We ran SevenNet-0 (machine-learned potential) on PbGe3 in Cmcm (remark: doubtful: it relaxed to a cell whose proportions differ from the given one's by over 8%) and found that its atomic volume is 29.3 A^3/atom.
We ran PBEsol on Ni2GeSi in P21 and found that its lattice constant a is 4.581 Å, its length of lattice vector b is 4.519 Å, its lattice constant c is 4.604 Å, its D_calc is 7.601 g/cm3, its ⟨dNN⟩ is 2.359 Å and its lattice angle β of the conventional cell is 91.42 deg.
We ran PBE on the (110) face of cubic NiMg in Pm-3m (12.8 Å film) and found that its electron work function is 3.91 eV.
When monoclinic Pd3Ir2PtGe3 in Pm is calculated with PBE, the density of states within about 0.4 eV of the Fermi energy is 0.516 states/eV per atom.
When the (100) face of orthorhombic CoFe in Cmmm (4.2 Å film) is calculated with MEAM (force field), the E_surf is 2.48 J m⁻².
We ran PBE on orthorhombic K2PdAs2 in Cmcm (remark: doubtful: it includes the strain energy of another functional's geometry) and found that its formation energy from the elements is -0.51 eV atom⁻¹.
When a nanosheet of monoclinic Mo2Se3Te in Cm (1 layer) is calculated with PBE (remark: doubtful), the CBM depth below vacuum is 3.53 eV.
When a neutral oxygen monovacancy in zincite (ZnO) (36-atom cell) is calculated with HSE06@PBE, the calculated max. energy gap near EF is 2.537 eV and the calculated occupied-unoccupied gap is 2.537 eV. Experimentally, undoped ZnO (P63mc) has a band gap of 3.44 eV (0 K, direct).
When orthorhombic Ca2AuN in Cmcm is calculated with r2SCAN, the atomic volume is 19.8 A^3/atom. When it is measured, the volume is 19.89 Å³/atom (diffraction).
When LiTaO3 in C2/m is calculated with PBEsol (remark: doubtful: it includes the strain energy of another functional's geometry), the formation energy from the elements is -2.68 eV atom⁻¹. As measured, LiTaO3 (hexagonal, R3c) has a formation enthalpy of -1419.2 kJ/mol, or -2.9418 eV/atom (298 K).
When the (100) face of monoclinic Nb4Ta2C3 in C2/m (8.1 Å film) is calculated with AM05, the density of states within about 0.2 eV of the Fermi energy is 0.901 states/eV per atom.
When triclinic SiGeS4O12 in P-1 is calculated with r2SCAN, the D_calc is 3.080 g/cm3, the ⟨dNN⟩ is 1.578 Å, the lattice constant a is 4.830 Å, the length of lattice vector b is 6.646 Å, the lattice constant c is 7.071 Å and the mean nearest-neighbour (NN) distance of germanium for a coordination number of 6 is 1.885 Å.
When the (110) face of chalcopyrite AgInS2 (8.2 Å film) is calculated with PET-OMat-S+D3(BJ) (machine-learned potential), the E_surf is 0.56 J m⁻².
We ran r2SCAN on C substituting for N in NbN in P-3m1 (1 in 18) and found that its substitutional energy is 1.73 eV.
We ran WC on a (0001) surface slab of Mn3Ir (about 8 Å thick, with Al for the outermost Mn) and found that its density of states within about 0.2 eV of the Fermi energy is 0.922 states/eV per atom.
We ran PBEsol on orthorhombic Pt2SnSi in Pmn2_1 and found that its lattice constant a is 3.579 Å, its length of lattice vector b is 6.263 Å, its lattice constant c is 6.069 Å, its D_calc is 13.11 g/cm3, its ⟨dNN⟩ is 2.534 Å and its min. internuclear distance is 2.450 Å.
We ran PBEsol on a neutral nitrogen monovacancy (site 4 of 4) in alpha-Ge3N4 (28-atom cell) (remark: doubtful: the moment doesn't fit the electron count, so bands are partly filled on this k-mesh) and found that its cell spin magnetic moment is 0.551 μB and its largest single-site spin moment (m_max) is 0.067 μB.
We ran r2SCAN on a (11-20) surface slab of CaAlSi (about 10 Å thick (on the ordered crystal's own axes), with Sr for the outermost Ca) and found that its electron work function is 3.74 eV.
When tetragonal TiNbCuAl5 in P4/mmm is calculated with LDA, the density of states within about 0.4 eV of the Fermi energy is 0.708 states/eV per atom.
We ran PBEsol on the (010) face of orthorhombic GaAl2P3 in Imm2 (11.6 Å film) and found that its CBM depth below vacuum is 4.39 eV.
When the (001) face of arsenopyrite-type RuSbS (11.5 Å film) is calculated with PBEsol, the electron work function is 4.67 eV.
We ran r2SCAN on the (010) face of monoclinic In2GaAl3P3As3 in Cm (18.2 Å film) and found that its CBM depth below vacuum is 4.04 eV.
When Si substituting for N (site 1 of 2) in BN in P-6m2 (1 in 24) is calculated with LDA, the cell spin magnetic moment is 1 μB and the largest single-site spin moment (m_max) is 0.588 μB.
When neutral antisite phosphorus on the arsenic sublattice in tetragonal Al2PAs in P-4m2 (32-atom cell) is calculated with HSE06@PBE, the calculated max. energy gap near EF is 1.975 eV and the calculated occupied-unoccupied gap is 1.975 eV.
When the (100) face of orthorhombic HfZrGe2 in Pmmn (7.9 Å film) is calculated with optB88-vdW, the calculated Eg is 0.00 eV.
We ran PBE on the (010) face of orthorhombic CaZrGa2Pb2 in Amm2 (6.5 Å film) and found that its electron work function is 3.91 eV.
When the (0001) surface of Zr3CN in R-3 (5.3 Å film) is calculated with PBE (remark: doubtful: it includes the strain energy of another functional's geometry), the E_surf is 2.89 J m⁻².
We ran MACE-MPA-0 (machine-learned potential) on a neutral Mg-on-Ge antisite in MgGa2GeN4 in Pmm2 (32-atom cell, from the pure elements) and found that its defect formation energy is 0.61 eV.
We ran PBEsol on orthorhombic Ti2NbCN2 in Immm and found that its atomic volume is 9.9 A^3/atom.
We ran MACE-MPA-0 (machine-learned potential) on the (010) face of monoclinic BaSrRh4Ge4 in C2/m (8.4 Å film) and found that its E_surf is 1.01 J m⁻².
We ran r2SCAN+D3(BJ) on a nanosheet of rhombohedral B4N3P in R-3m (5 layers) (remark: doubtful) and found that its ionisation energy is 5.95 eV.
When the (11-20) face of trigonal GePb3C3Sn in P3m1 (5.9 Å film) is calculated with PBEsol, the electron work function is 4.21 eV.